Simulation summary

Formula & Space group & System & Method & Remark & Result & lab value \\
\hline
WHfSSe$_3$ & P3m1, No. 156 & - & r2SCAN+D3(BJ) & - & mass density 7.979 g cm⁻³; mean nearest-neighbour distance 2.558 angstrom; lattice parameter along the a axis 3.441 angstrom; lattice constant c 12.81 angstrom; Hf-site bond length averaged over the 6 nearest neighbours 2.577 angstrom & - \\
GaAl2BSb4 & Pmm2 & - & PBEsol & - & mass density 4.950 g cm⁻³; mean nearest-neighbour distance 2.541 angstrom; lattice parameter along the a axis 4.157 angstrom; unit-cell edge length b 4.172 angstrom; lattice constant c 12.02 angstrom; average distance from the Sb site to its first coordination shell 2.566 angstrom & - \\
InGa4P5 & I-4 & - & PBEsol & - & mass density 4.328 g cm⁻³; mean nearest-neighbour distance 2.374 angstrom; lattice parameter along the a axis 8.727 angstrom; lattice constant c 5.527 angstrom; P-site bond length averaged over the 4 nearest neighbours 2.393 angstrom & - \\
SrMg4Si3 & P4/mmm & - & PBEsol & - & mass density 2.576 g cm⁻³; mean nearest-neighbour distance 2.724 angstrom; lattice parameter along the a axis 4.488 angstrom; lattice constant c 8.614 angstrom; Sr-site bond length averaged over the 16 nearest neighbours 3.463 angstrom & - \\
AlBAs2 & P-3m1 & - & r2SCAN+rVV10 & - & mass density 4.914 g cm⁻³; mean nearest-neighbour distance 2.306 angstrom; lattice parameter along the a axis 3.295 angstrom; lattice constant c 13.48 angstrom; average distance from the As site to its first coordination shell 2.653 angstrom & - \\
ZrVH$_3$ & Cmcm, No. 63 & - & PBEsol & - & mass density 5.632 g cm⁻³; mean nearest-neighbour distance 1.844 angstrom; lattice parameter along the a axis 3.523 angstrom; unit-cell edge length b 10.93 angstrom; lattice constant c 4.446 angstrom; V-site bond length averaged over the 4 nearest neighbours 1.786 angstrom & - \\
ordered Ta$_{0.5}$Nb$_{0.5}$P & P3m1, No. 156 & - & PBEsol & - & mass density 7.428 g cm⁻³; mean nearest-neighbour distance 2.401 angstrom; lattice parameter along the a axis 3.350 angstrom; lattice constant c 7.725 angstrom; P-site bond length averaged over the 4 nearest neighbours 2.418 angstrom & - \\
2H-tantalum(IV) sulfide & - & - & PBE+D3(BJ) & - & mass density 7.161 g cm⁻³; mean nearest-neighbour distance 2.467 angstrom; lattice parameter along the a axis 3.301 angstrom; lattice constant c 12.04 angstrom; S-site bond length averaged over the 3 nearest neighbours 2.467 angstrom & density = 6.86 g/cm³ (hexagonal), a = 3.315, c = 12.1 Å (2H(a)) \\
TiWCo4 & Pmma & - & PBEsol & - & mass density 11.09 g cm⁻³; mean nearest-neighbour distance 2.427 angstrom; lattice parameter along the a axis 4.621 angstrom; unit-cell edge length b 4.629 angstrom; lattice constant c 6.545 angstrom; W-site bond length averaged over the 16 nearest neighbours 2.735 angstrom & - \\
antimony & Fm$\bar{3}$m, No. 225 & - & PBE & - & mass density 7.402 g cm⁻³; mean nearest-neighbour distance 3.380 angstrom; lattice parameter along the a axis 4.781 angstrom; Sb-site bond length averaged over the 12 nearest neighbours 3.380 angstrom & a = 4.61 Å (diffraction); Sb (α (rhombohedral), R-3m): density = 6.697 g/cm³ (299 K) \\
Sr$_2$HfTiO$_6$ & Fm$\bar{3}$m, No. 225 & +2.4% biaxial strain in the (001) plane & PBE & - & mass density 6.016 g cm⁻³; mean nearest-neighbour distance 2.174 angstrom; shortest O–X distance (X in the first shell) 1.935 angstrom; first-shell O bond distance (max.) 2.116 angstrom; strain component in the direction normal to (001) -1.213 % & - \\
tin(II) telluride & P6$_3$/mmc, No. 194 & - & rev-vdW-DF2 & - & mass density 5.064 g cm⁻³; mean nearest-neighbour distance 3.106 angstrom; lattice parameter along the a axis 5.380 angstrom; lattice constant c 6.445 angstrom; shortest Sn nearest-neighbor distance 3.106 angstrom & SnTe (cubic, Fm-3m): density = 6.45 g/cm³ \\
germanium monoselenide & P6$_3$mc, No. 186 & - & rVV10 & - & mass density 4.229 g cm⁻³; mean nearest-neighbour distance 2.628 angstrom; lattice parameter along the a axis 4.803 angstrom; lattice constant c 5.961 angstrom; shortest Ge nearest-neighbor distance 2.628 angstrom & GeSe (Pnma): density = 5.6 g/cm³ \\
CoNi$_2$RhAl$_4$ & P4/mmm, No. 123 & - & PBEsol & - & mass density 6.679 g cm⁻³; mean nearest-neighbour distance 2.476 angstrom & - \\
ordered NiSe$_{0.25}$Te$_{0.75}$ & P4mm, No. 99 & - & rev-vdW-DF2 & - & mass density 7.388 g cm⁻³; mean nearest-neighbour distance 2.465 angstrom; lattice parameter along the a axis 3.675 angstrom; lattice constant c 11.59 angstrom; Ni-site bond length averaged over the 8 nearest neighbours 2.543 angstrom & - \\
niobium mononitride & Fm$\bar{3}$m, No. 225 & - & LDA & - & mass density 8.582 g cm⁻³; mean nearest-neighbour distance 2.179 angstrom; lattice parameter along the a axis 4.358 angstrom; Nb-site bond length averaged over the 6 nearest neighbours 2.179 angstrom & density = 8.43 g/cm³ (B1 (NaCl)), a = 4.42 Å (rock salt) \\
AlBP2 & P-6m2 & - & rev-vdW-DF2 & - & mass density 2.027 g cm⁻³; mean nearest-neighbour distance 2.104 angstrom; lattice parameter along the a axis 3.644 angstrom; lattice constant c 7.106 angstrom; Al-site bond length averaged over the 3 nearest neighbours 2.104 angstrom & - \\
VSeTe & P$\bar{3}$m1, No. 164 & P-3m1 order with 25% unlike pairs & PBE+D3(BJ) & - & mass density 6.580 g cm⁻³; mean nearest-neighbour distance 2.547 angstrom; lattice parameter along the a axis 3.414 angstrom; lattice constant c 25.75 angstrom & - \\
WPb$_2$ & P6$_2$22, No. 180 & - & PBEsol & - & mass density 15.28 g cm⁻³; mean nearest-neighbour distance 2.958 angstrom; lattice parameter along the a axis 5.460 angstrom; lattice constant c 7.554 angstrom; Pb-site bond length averaged over the 10 nearest neighbours 3.082 angstrom & - \\
Li$_4$Au$_2$InSn & R3m, No. 160 & - & PBEsol & - & mass density 8.200 g cm⁻³; mean nearest-neighbour distance 2.777 angstrom; lattice parameter along the a axis 4.543 angstrom; lattice constant c 22.27 angstrom; In-site bond length averaged over the 14 nearest neighbours 2.970 angstrom & - \\
Sn$_5$Cu$_3$O$_8$ & P4mm, No. 99 & - & rev-vdW-DF2 & - & mass density 5.731 g cm⁻³; mean nearest-neighbour distance 2.118 angstrom; lattice parameter along the a axis 3.834 angstrom; lattice constant c 17.98 angstrom; Cu-site bond length averaged over the 4 nearest neighbours 1.963 angstrom & - \\
rock-salt indium monoselenide & Fm$\bar{3}$m, No. 225 & - & PBEsol & - & mass density 6.572 g cm⁻³; mean nearest-neighbour distance 2.904 angstrom; lattice parameter along the a axis 5.808 angstrom; Se-site bond length averaged over the 6 nearest neighbours 2.904 angstrom & InSe (phase not stated): density = 5.55 g/cm³ \\
Mo$_2$PtNi & Pmmm, No. 47 & - & PBEsol & - & mass density 13.32 g cm⁻³; mean nearest-neighbour distance 2.565 angstrom; lattice parameter along the a axis 2.658 angstrom; unit-cell edge length b 3.956 angstrom; lattice constant c 5.285 angstrom; Mo-site bond length averaged over the 12 nearest neighbours 2.701 angstrom & - \\
zinc metastannate & Pnma, No. 62 & - & PBE & - & mass density 6.698 g cm⁻³; mean nearest-neighbour distance 2.042 angstrom; lattice parameter along the a axis 5.389 angstrom; unit-cell edge length b 7.941 angstrom; lattice constant c 5.379 angstrom; shortest Sn nearest-neighbor distance 2.060 angstrom & - \\
HfWCN & P3m1 & - & PBE & - & mass density 14.24 g cm⁻³; mean nearest-neighbour distance 2.222 angstrom; lattice parameter along the a axis 3.000 angstrom; lattice constant c 5.813 angstrom; W-site bond length averaged over the 6 nearest neighbours 2.192 angstrom & - \\
IrCo & R-3m & - & PBEsol & not the ground state & mass density 16.80 g cm⁻³; mean nearest-neighbour distance 2.566 angstrom; lattice parameter along the a axis 2.633 angstrom; lattice constant c 12.40 angstrom; Ir-site bond length averaged over the 12 nearest neighbours 2.600 angstrom & - \\
elpasolite cesium lithium yttrium chloride & Fm$\bar{3}$m, No. 225 & +2% uniaxial strain along [110] & r²SCAN & - & mass density 3.270 g cm⁻³; mean nearest-neighbour distance 2.830 angstrom; shortest Y–X distance (X in the first shell) 2.633 angstrom; first-shell Y bond distance (max.) 2.640 angstrom; avg. transverse strain ε$_T$ -0.508 % & unstrained Cs2LiYCl6 (Fm-3m): density = 3.31 g/cm³ \\
Hf & Im-3m & - & PBE & - & mass density 13.36 g cm⁻³; mean nearest-neighbour distance 3.066 angstrom; lattice parameter along the a axis 3.540 angstrom; shortest Hf nearest-neighbor distance 3.066 angstrom & density = 12.61 g/cm³ (bcc, 2273 K), a = 3.61 Å (β, bcc, above 1995 C) \\
GeSi$_5$C$_6$ & Cm, No. 8 & - & PBEsol & - & mass density 3.722 g cm⁻³; mean nearest-neighbour distance 1.889 angstrom; lattice parameter along the a axis 16.14 angstrom; unit-cell edge length b 3.107 angstrom; lattice constant c 5.380 angstrom; lattice angle β of the conventional cell 109.4 deg & - \\
HfZrGe2Si2 & C2 & - & PBE & - & mass density 7.558 g cm⁻³; mean nearest-neighbour distance 2.694 angstrom; lattice parameter along the a axis 5.179 angstrom; unit-cell edge length b 8.818 angstrom; lattice constant c 5.220 angstrom; lattice angle β of the conventional cell 119.7 deg & - \\
Y$_3$AlIn$_2$N$_6$ & P31m, No. 157 & - & PBEsol & - & mass density 5.394 g cm⁻³; mean nearest-neighbour distance 2.068 angstrom; lattice parameter along the a axis 6.290 angstrom; lattice constant c 5.457 angstrom; Y-site bond length averaged over the 4 nearest neighbours 2.214 angstrom & - \\
Sc$_2$MnBiO$_6$ & R3, No. 146 & - & PBE & - & mass density 5.930 g cm⁻³; mean nearest-neighbour distance 2.091 angstrom; lattice parameter along the a axis 5.462 angstrom; lattice constant c 14.63 angstrom; Mn-site bond length averaged over the 6 nearest neighbours 2.072 angstrom & - \\